DFT results

LaAg2Zn (space group R-3m) was studied in DFT-r2SCAN, where its volume per atom equals 22.6 Å3/atom.
Within DFT-r2SCAN, wurtzite cadmium telluride (space group P6_3mc) is found to have a volume per atom of 35.3 Å3/atom. As measured, CdTe (F-43m) has a volume of 34.01 Å³/atom (diffraction).